Simulation summary

HSEsol gives Ba3Cr2O8 (barium chromate(V)) (R-3m) a volume per atom of 15 A^3/atom. In the lab, it shows a volume of 15.68 Å³/atom (296 K, diffraction).

vdW-DF3-opt2 gives rhombohedral B4C (R-3m) a volume per atom of 7 A^3/atom.

r2SCANh gives PtAs2 (platinum diarsenide) (Pa-3) a computed Eg^dir of 1.55 eV.

vdW-DF2 gives FeB-type hafnium monosilicide a volume per atom of 18 A^3/atom. Experiment gives it a volume of 16.97 Å³/atom (diffraction).

BEEF-vdW predicts that CsCl-type iron monoaluminide has a B0 of 133 GPa. Experimentally, it has a bulk modulus of 138 GPa (298 K, isothermal).

revPBE+D3 predicts that rock-salt magnesium monoxide has a volume per atom of 9 A^3/atom. Experiment gives it a volume of 9.34 Å³/atom (300 K, diffraction).

r2SCANh predicts that chalcopyrite copper indium selenide (I-42d) has a B0 of 62 GPa. In the lab, CuInSe2 (I-42d) shows a bulk modulus of 62 GPa (chalcopyrite).

r2SCAN+D3 predicts that LiNb3O8 (lithium triniobate) (P2_1/c) has an electronic part of the relative permittivity (εel) of 5.19.

r2SCAN+D4 gives D022 vanadium trialuminide a unit-cell edge length a of 3.733 Å and a length of lattice vector c of 8.214 Å. As measured, it has a = 3.78, c = 8.33 Å (D0_22).

rVV10 predicts that KEuGeS4 (P21) has a volume per atom of 26 A^3/atom. Measurements on it find a volume of 25.33 Å³/atom (167 K, diffraction).

DFT-HSE06 predicts that Heusler Co2TiAl (Fm-3m) has a Co spin moment of 1.56 μ_B. Measurements on it find an ordered moment of 0.35 μB (for Co).

PBE+U predicts that BaMnO3 (barium manganese trioxide) (P6_3mc) (remark: the highest polar mode's) has a zone-center transverse-optic mode frequency ωTO of 623 1/cm.

RPA gives alpha-molybdic anhydride (Pnma) (structure from r2SCAN with the rVV10 vdW correction) an atomization energy per atom of 5.31 eV/atom. As measured, it has a cohesive energy of 5.5367 eV per atom (rhombic, 0 K).

vdW-DF2 gives orthorhombic lanthanum indium oxide (Pnma) a unit-cell edge length a of 6.123 Å, a lattice parameter b of 8.481 Å and a length of lattice vector c of 5.875 Å. Experimentally, LaInO3 (Pnma) has a = 5.94, b = 8.216, c = 5.723 Å (295 K, diffraction, on the paper's own axes).

revTPSS predicts that NdTe2 (neodymium ditelluride) (P4/nmm) has a formation energy of -1.4 eV/atom.

revPBE predicts that Y-123 (yttrium barium cuprate) has a B0 of 94 GPa. When Ba2YCu3O7 (Pmmm) is measured, the bulk modulus is 114.8 GPa (single crystal, high-pressure X-ray diffraction).

vdW-DF2 predicts that cubic tricopper nitride has a computed VBM–CBM gap of 0.8 eV. In experiments on it, the optical gap is 1.92 eV (anti-ReO3, UV-vis absorption).

PBEsol, at 300 K with vibrations, on the crystal relaxed again in that predicts that alpha-elemental terbium has a volume per atom of 31 A^3/atom. Experimentally, it has a volume of 31.97 Å³/atom (diffraction).

r2SCAN+D3 predicts that potassium blue bronze (K3Mo10O30) has a volume per atom of 14 A^3/atom. As measured, K3Mo10O30 (C2/m) has a volume of 14.08 Å³/atom (diffraction).

PBE+D3 predicts that 1:2 ordered perovskite barium magnesium tantalum oxide (remark: of the electrons alone, at long wavelengths) has an index of refraction of 2.14 and a n_max − n_min of 0.0263.

HSE06 with spin-orbit coupling gives Ba2In2Se5 (Pbca) (structure from r2SCAN with the rVV10 vdW correction) a computed Eg^dir of 2.27 eV.

HSEsol gives BSb (boron antimonide) (F-43m) a computed VBM–CBM gap of 1.2 eV.

PBE0 gives LiBaB9O15 (R-3c) a volume per atom of 12 A^3/atom. As measured, it has a volume of 11.43 Å³/atom (diffraction).

BEEF-vdW predicts that C40 chromium disilicide (P6_222) has a unit-cell edge length a of 4.397 Å and a length of lattice vector c of 6.348 Å. Experiment gives it a = 4.42, c = 6.35 Å (C40).